Simulation summary

Crystal; Symmetry; Functional; Volume [Å³/atom]; measured
InGaN2; P3m1; LDA; 13; -
PtSn2; P31m; GGA-PBE; 23; PtSn2 (Fm-3m): volume = 22.25 Å³/atom (diffraction)